1. As3 Ga1 In3 N1 [P1, #1]: PBEsol density of states N(E) averaged over approximately E_F ± 0.4 eV 0.115 states/eV per atom
2. (110) Ru1 Ta2 surface [P4/mmm, #123], 6.7 Å thick layer: PBEsol work function Φ 4.6 eV
3. Ga3 Hf2 W1 [R-3m, #166]: HSE06 volume per atom 17 Å3/atom
4. (010) Mg3 O6 W1 surface [P21/c, #14], 10.6 Å thick layer: MS1 (remark: doubtful: it includes the strain energy of another functional's geometry) surface energy σ 1.1 J/m²
5. Ag1 Cs2 Nb1 S4 [Fddd, #70]: PBEsol volume per atom 31 Å3/atom; vs lab value: volume = 32.21 Å³/atom (diffraction)
6. Ta4W5 [P-3m1], (10-10) surface, 15.7 Å film: r²SCAN+SOC work function Φ 4.1 eV
7. Cd2 Mg1 O5 Zn2 [I-4m2, #119], Hg(Zn), site fraction 1/10: vdW-DF3-opt2 (remark: doubtful: it includes the strain energy of another functional's geometry) substitution energy 2.6 eV
8. SrCuGe [P4/nmm], neutral Ge interstitial, 24-atom cell: LDA density of states N(E) averaged over approximately E_F ± 0.4 eV 0.423 states/eV per atom
9. (110) orthorhombic RuB2 surface, 7.3 Å thick layer: LDA density of states N(E) averaged over approximately E_F ± 0.2 eV 0.353 states/eV per atom
10. Bi4 La2 Rh1 [P-4m2, #115]: TM density of states N(E) averaged over approximately E_F ± 0.4 eV 0.712 states/eV per atom
11. Li1 O1 [P-6m2, #187]: OFR2 volume per atom 8 Å3/atom; vs lab value: Li1 O1 (P63/mmc): volume = 8.47 Å³/atom (diffraction)
12. Sr2Sc2O5 [C2/m], (010) surface, 8.2 Å film: SevenNet-0 (machine-learned potential) surface energy σ 0.9 J/m²
13. Pd2CuIn [P4/mmm], Fe substituting for Cu, 1 in 8: HSE12s density of states N(E) averaged over approximately E_F ± 0.4 eV 0.220 states/eV per atom, spin polarization ratio near the Fermi energy 0.80 %, total spin magnetic moment of the cell 3.826 Bohr magnetons, largest local magnetic moment (spin contribution) 3.744 Bohr magnetons
14. Hf1 Ni4 Pt1 [F-43m, #216], neutral V(Ni), 24-site supercell, all Δμ = 0 relative to the elemental phases: PBEsol defect formation enthalpy ΔH_f 1.6 eV
15. Cu4 Hf1 Ir1 [F-43m, #216], Nb(Hf), site fraction 1/4: r2SCAN density of states N(E) averaged over approximately E_F ± 0.4 eV 0.532 states/eV per atom
16. (100) As1 Ti1 V1 surface [P4/nmm, #129], 5.3 Å thick layer: MS0 (remark: doubtful: it includes the strain energy of another functional's geometry) surface energy σ 2.2 J/m²
17. (11-20) Hg2 Mg1 Te5 Zn2 surface [R3m, #160], 8.9 Å thick layer: HSE06 calculated lowest direct band-gap energy E_dir 2.018 eV
18. Ti5Cu [Cmmm]: PBEsol density of states N(E) averaged over approximately E_F ± 0.4 eV 1.460 states/eV per atom
19. melilite Sr2CoGe2O7, neutral V(O) (next to 1 Co and 1 Ge), 48-atom host supercell: RS-DDH calculated width of the largest electronic gap close to E_F 4.519 eV, calculated electronic gap between occupied and empty levels 4.519 eV, total spin magnetic moment of the cell 12 Bohr magnetons, largest local magnetic moment (spin contribution) 2.618 Bohr magnetons
20. stishovite (SiO2) [P42/mnm, #136], (110) surface plane, 8.9 Å thick layer: r2SCAN ionization energy 8.1 eV; vs lab value: SiO2 (amorphous): ionisation energy = 9.4 eV
21. (100) Ag4 In5 surface [C2/m, #12], 15.0 Å thick layer: HSE06 (remark: doubtful: it includes the strain energy of another functional's geometry) surface energy σ 0.6 J/m²
22. Ca1 O6 Pd1 Se1 [P312, #149]: PBEsol (remark: without LO-TO splitting) maximum zone-center phonon frequency (no LO-TO splitting) 681 cm-1
23. (010) Ag2 Te3 surface [Immm, #71], 13.0 Å thick layer: r2SCAN mean NN distance 2.760 Å, distance between the top and bottom atomic planes of the slab 12.09 Å, minimum nearest-neighbour distance 2.675 Å
24. Ga5 N3 S3 [Pmm2, #25]: optB88-vdW (remark: doubtful: it includes the strain energy of another functional's geometry) enthalpy of formation -0.7 eV atom⁻¹
25. Cd1 Te3 Zn2 [Cmc21, #36], neutral Cd(Zn), 36-site supercell, all Δμ = 0 relative to the elemental phases: r2SCAN defect formation enthalpy ΔH_f 0.1 eV
26. chalcopyrite AgAlS2 [I-42d]: PBEsol volume per atom 21 Å3/atom; vs lab value: volume = 20.80 Å³/atom (diffraction)
27. Ba5AgZn4 [P4/mmm], (110) surface, 5.7 Å film: PBEsol density of states N(E) averaged over approximately E_F ± 0.2 eV 1.143 states/eV per atom
28. Hf1 N8 Ti5 Zr2 [R3m, #160], O(N) (site 6 of 8), O doping level: 12.5%: PBEsol+U density of states N(E) averaged over approximately E_F ± 0.4 eV 0.401 states/eV per atom
29. (100) Co1 Ge2 Hf2 surface [P4/mbm, #127], 6.2 Å thick layer: HSE06 (remark: doubtful: it includes the strain energy of another functional's geometry) surface energy σ 1.8 J/m²
30. Sb1 Sc1 Se3 [R3m, #160], nanosheet, 1-layer: LDA cleaving energy 0.3 J/m²
31. Co1 Ru5 Ta2 [P4/mmm, #123], Nb(Ta) (next to 4 Co and 8 Ru), Nb doping level: 25%: HSE06 density of states N(E) averaged over approximately E_F ± 0.4 eV 0.838 states/eV per atom
32. (11-20) In1 N1 Zr2 surface [R-3m, #166], 8.1 Å thick layer: PBEsol density of states N(E) averaged over approximately E_F ± 0.2 eV 0.548 states/eV per atom